According to HSE06@PBE, CsRbSiBrI5 (Imm2, No. 44) (+2.4% biaxial strain in the (001) plane, other dimensions held) has a calculated VBM–CBM gap of 1.25 eV.
According to GFN1-xTB (tight binding), Si8C7Ge (P3m1, No. 156) (at 4 GPa) has a volume of 12.4 Å³ per atom.
According to DFT-PBEsol, TiSi2O6 (C222, No. 21) has a hole effective mass mh* harmonically averaged over directions of 2.126 mₑ.
At the DFT-PBEsol level, GeSi2O6 (C2, No. 5) (+1.6% biaxial strain in the (100) plane, other dimensions held) shows an energy relative to the unstrained structure of 1.322 meV atom⁻¹ and a mean biaxial stress (tension positive) of 1.435 GPa.
According to DFT-PBEsol, hcp Sc has a near-Fermi-level density of states (DOS, window half-width ≈ 0.2 eV) of 1.910 states/eV per atom and a mean Fermi velocity ⟨vF⟩ of 2.480 10⁵ m/s.
According to DFT (LDA), CdZnO2 (P3m1, No. 156) (-0.5% biaxial strain in the (0001) plane) has an energy relative to the unstrained structure of 0.302 meV atom⁻¹ and a mean biaxial stress (tension positive) of -0.732 GPa.
At the DFT (LDA) level, InGaN2 (P3m1, No. 156) shows an effective mass of electrons of 0.07 mₑ.
According to DFT-PBE, NaInH4 (R-3m, No. 166) has an enthalpy of formation of 0.25 eV atom⁻¹.
At the SevenNet-0 (machine-learned potential) level, Pb6S5Se (P2/m, No. 10) shows an enthalpy of formation of -0.55 eV atom⁻¹.
According to PET-OMAD-S (machine-learned potential), NbW (Pm-3m, No. 221) has an enthalpy of formation of -0.02 eV atom⁻¹.
At the DFT (r2SCAN) level, Mg7ZnSe8 (Cmmm) shows an enthalpy of formation of -1.34 eV atom⁻¹.
At the HSEsol level, wurtzite InN (P63mc) shows a calculated VBM–CBM gap of 0.68 eV. In experiments on InN (P63mc), the band gap is 0.68 eV (300 K, direct).
According to mBJ, KLiTa2O6 (R3) has an effective mass of electrons of 1.17 mₑ.
According to DFT (LDA), Fe4C (Pm-3m, No. 221) (on the lattice of Fe4N) has a B0 of 285 GPa.
According to DFT-PBEsol, W2Cu (Fm-3m, No. 225) has a volume of 15.9 Å³ per atom.
At the PET-OMat-S (machine-learned potential) level, pyrite-type PdSe2 shows a VRH shear modulus G of 12.46 GPa, an E_VRH of 35.47 GPa, a C11 of 87.53 GPa, a C12 of 71.82 GPa, a C44 of 16.98 GPa and a Hill-averaged Poisson ratio of 0.423.
According to DFT (r2SCAN), Sn2ZnTe3 (P-3m1, No. 164) has an enthalpy of formation of -0.23 eV atom⁻¹.
According to DFT (r2SCAN), Ag3ScF2Cl4 (I4/mmm) has a calculated Eg (direct) of 3.173 eV.
At the SCAN level, ScIn3Ga2N6 (Cm, No. 8) (remark: doubtful) shows a hole effective mass mh* harmonically averaged over directions of 1.239 mₑ.
At the PET-MAD-S 1.6 (machine-learned potential) level, Hf2S3O (P21, No. 4) (+2.4% biaxial strain in the (001) plane) shows an energy relative to the unstrained structure of 11.97 meV atom⁻¹ and a mean biaxial stress (tension positive) of 4.150 GPa.
At the BLYP level, cubic BaFeO3 (Pm-3m) (spins alternating (110) planes) shows a net spin moment of 0.00 μB/atom. Measurements on BaFeO3 (cubic perovskite, Pm-3m) find a saturation moment per atom of 0.7 μB (powder, in a saturating field, magnetisation).
According to DFT-PBE, Cs2SnBr2I4 (Imm2, No. 44) (-0.8% uniaxial strain along [001]) has a maximum first-shell bond length around cesium of 4.241 angstrom and an average strain perpendicular to the loading direction of 0.224 %.
At the r2SCAN+rVV10 level, 1T'-TaTe2 (C2/m, No. 12) (remark: doubtful: it includes the strain energy of another functional's geometry) shows an enthalpy of formation of -0.40 eV atom⁻¹.
At the DFT (r2SCAN) level, NaBiS2 (I41/amd, No. 141) (+2% biaxial strain in the (001) plane) shows a volume of 24.0 Å³ per atom.
At the DFT-PBE level, TaHfS3Te (P3m1, No. 156) (at 0.5 GPa) shows a calculated VBM–CBM gap of 0.00 eV.
According to PW91, CdMnTe2 (Cm, No. 8) has a net spin moment of 0.00 μB/atom.
According to MACE-MPA-0 (machine-learned potential), cubic CsHgCl3 (Pm-3m) (+1.5% uniaxial strain along [110]) has a lowest zone-centre optic mode frequency (negative when imaginary) of 33.45 cm⁻¹.
At the r2SCAN+D3(BJ) level, In8TeSSe6 (Cm, No. 8) shows a volume of 30.0 Å³ per atom.
At the HSE06@PBE level, m-HfO2 (-2.25% biaxial strain in the (001) plane) shows a calculated VBM–CBM gap of 6.05 eV. Experiment gives unstrained HfO2 (P21/c) a band gap of 5.9 eV.
At the rigid-ion Morse (force field) level, TiSiO4 (Fmmm) shows a lowest zone-centre optic mode frequency (negative when imaginary) of -48.74 cm⁻¹.
At the PET-OMAD-S (machine-learned potential) level, Ga5P2Bi3 (Imm2, No. 44) (-4.5% biaxial strain in the (100) plane) shows a volume of 25.0 Å³ per atom.
According to PET-OMat-S (machine-learned potential), Na2TaNbO6 (P4/mmm) (-1.5% biaxial strain in the (001) plane) has a volume of 12.4 Å³ per atom.